Calculated properties

2H delafossite CuAlO₂, iron replacing aluminum (Fe_Al), 1-in-8 replacement / r2SCAN meta-GGA / computed widest gap near the Fermi level 1.082 eV / computed gap between filled and empty levels 0.843 eV
triclinic NaTePO₅ [P1̄] / r2SCAN0 / computed widest gap near the Fermi level 6.356 eV / computed gap between filled and empty levels 6.356 eV; vs experiment: band gap 3.83 eV (powder, 298 K, UV-vis-NIR diffuse reflectance)